First-principles data

| compound | symmetry | system | theory | remark | result | experimental value |
|---|---|---|---|---|---|---|
| rhombohedral Ti₂InN (titanium indium nitride) | R3̄m | - | AM05 | - | density of states within about 0.2 eV of the Fermi energy 0.597 states/eV per atom; mean Fermi speed 2.521 10⁵ m/s; energy relative to the P63/mmc phase 35.63 meV atom⁻¹ | - |
| tetragonal intermetallic FeCuZn₆ | P4/mmm | - | SevenNet-0 (machine-learned potential) | not the ground state | elastic modulus C44 23.42 GPa; ν_VRH 0.411; polycrystalline P-wave velocity 4.089 km s⁻¹; polycrystalline transverse sound velocity 1.586 km s⁻¹; Debye temperature from elastic constants 224.0 K | - |
| SnSi3 | Cm | - | LDA | - | V/N 22 Å^3/atom | - |
| hexagonal Sc₂C (scandium carbide) | P6₃mc | - | HSE06 | doubtful: it includes the strain energy of another functional's geometry | ΔE_f -0.6 eV/atom | - |
| tetragonal Fr₂PbCl₄ (francium lead chloride) | I4/mmm | - | r2SCAN+SOC | - | V/N 41 Å^3/atom | - |
| orthorhombic Cu₂GeS₃ | Imm2 | - | GGA-PBEsol | - | V/N 18 Å^3/atom | - |
| hexagonal RbBeP (rubidium beryllium phosphide) | P6̄m2 | at the lattice parameters of RbBeAs | DD-RSH-CAM | - | calculated VBM–CBM gap 2.0 eV | - |
| chalcopyrite ZnSnP₂ | I4̄2d | +1.6% strain applied along the [001] axis | GGA-PBEsol | - | lowest ω_opt(Γ) (< 0 if imaginary) 80.29 cm⁻¹ | - |
| trigonal Zr₃S₃Se₂Te | P3m1 | - | rVV10 | - | lowest ω_opt(Γ) (< 0 if imaginary) 21.83 cm⁻¹ | - |
| CaMgAu2 | P4/mmm | - | r²SCAN | - | in-plane ρ_0 × λ (⊥ c) 11.09 10⁻¹⁶ Ω m²; ρλ figure of merit for c-axis transport 8.643 10⁻¹⁶ Ω m² | - |
| hexagonal HfPdSi (hafnium palladium silicide) | P6̄m2 | - | vdW-DF3-opt1 | - | V/N 16 Å^3/atom | HfPdSi (Pnma): volume = 16.05 Å³/atom (diffraction) |
| triclinic KSnSeS₂ | P1 | - | r²SCAN | - | calculated density 3.389 g/cm3; average nearest-neighbor distance 2.570 Å; unit-cell edge length a 6.785 Å; unit cell dimension b 6.875 Å; c 7.861 Å; average S nearest-neighbor distance 2.265 Å | - |
| trigonal In₂Ga₂SbAs₃ | P3m1 | - | PET-OMat-S (machine-learned potential) | - | V/N 28 Å^3/atom | - |
| MgGa2Se3Te | P1 | +1.5% uniaxial strain along [010] | HSE06 | - | calculated VBM–CBM gap 2.6 eV | - |
| CsSbTe2 | R3m | - | GGA-PBEsol | doubtful | mean high-frequency relative permittivity 13.01; static refractive index n(0) averaged over directions 3.607 | - |
| monoclinic CsRbK₂Cd₄As₄ | C2/m | - | GGA-PBEsol | - | shear modulus (VRH average) 17.21 GPa; Young's modulus E in the Hill approximation 42.81 GPa; maximum phonon frequency at Γ (simulation cell) 203.7 cm⁻¹; E_mix (ref. RbKCd₂As₂ and CsKCd₂As₂, both P3̄m1) 2.205 meV atom⁻¹; ν_VRH 0.243; polycrystalline P-wave velocity 3.300 km s⁻¹ | - |
| trigonal In₂GaN₃ (indium gallium nitride) | P3̄m1 | - | HSE06 | - | calculated VBM–CBM gap 1.5 eV | - |
| orthorhombic NbZr₃C₄ (niobium zirconium carbide) | Pmmm | - | PBEsol+DMFT | - | maximum long-time d-shell magnetic moment in the paramagnetic phase 0.068 μB; largest equal-time local magnetic moment of any d shell 1.642 μB; mass enhancement m*/m 1.017 | - |
| Ca3MgPAsI2 | Pm | - | LDA | - | calculated VBM–CBM gap 1.1 eV | - |
| tetragonal intermetallic MnNbPt₂ | P4/mmm | - | MS-B86bl | - | density of states within about 0.2 eV of the Fermi energy 0.283 states/eV per atom; mean Fermi speed 5.390 10⁵ m/s; degree of spin polarisation around E_F -69.25 %; largest on-site spin moment 2.985 μB | - |
| orthorhombic SiS2 | Ibam | - | r2SCAN+D4 | - | V/N 24 Å^3/atom | volume = 24.96 Å³/atom (diffraction) |
| CaAl2B2O7 | R32 | - | MACE-MPA-0 (machine-learned potential) | - | shear modulus (VRH average) 36.10 GPa; Young's modulus E in the Hill approximation 96.59 GPa; elastic modulus C11 185.2 GPa; elastic modulus C12 64.54 GPa; elastic modulus C13 54.47 GPa; elastic modulus C33 176.0 GPa | - |
| tetragonal intermetallic CoGa₂ | P4/mmm | +1% isotropic strain within the (110) plane | r²SCAN | - | unit-cell edge length a 4.087 Å; c 2.651 Å; calculated density 7.442 g/cm3; average nearest-neighbor distance 2.436 Å; distance from cobalt to the closest atom in its first coordination shell 2.436 Å; distance from Co to its farthest first-shell neighbor 2.651 Å | - |
| monoclinic ordered Hf₀.₅Ti₀.₅Se₂ | P2/m | pressurized to 1 GPa | rVV10 | - | density of states within about 0.2 eV of the Fermi energy 0.232 states/eV per atom | - |
| LaPtGe2Sn | I4mm | - | HSE06 | - | V/N 22 Å^3/atom | - |
| tetragonal ordered AlP₀.₂Sb₀.₈ | I4̄ | - | r²SCAN | - | hole effective mass m_h* harmonically averaged over directions 0.242 m₀ | - |
| rhombohedral AgIrS₂ (silver iridium sulfide) | R3̄m | - | CAM-B3LYP | - | calculated VBM–CBM gap 4.1 eV | - |
| cubic intermetallic ZrAuAl | F4̄3m | +2% (001) biaxial strain, out-of-plane dimension fixed | HSE06 | - | calculated direct gap E_g,dir 0.781 eV | - |
| open-framework Si (Si24) | - | +1% isotropic strain within the (010) plane | GFN1-xTB (tight binding) | - | lowest ω_opt(Γ) (< 0 if imaginary) 49.07 cm⁻¹ | - |
| monoclinic K₃MgCdBiO₆ | C2 | - | rev-vdW-DF2 | doubtful: it includes the strain energy of another functional's geometry | ΔE_f -1.7 eV/atom | - |
| cubic Ru | Fm3̄m | - | LDA | - | density of states within about 0.4 eV of the Fermi energy 1.049 states/eV per atom | - |
| Ag3Al5 | Pmm2 | - | PET-MAD-S 1.6 (machine-learned potential) | - | ΔE_f 0.0 eV/atom | - |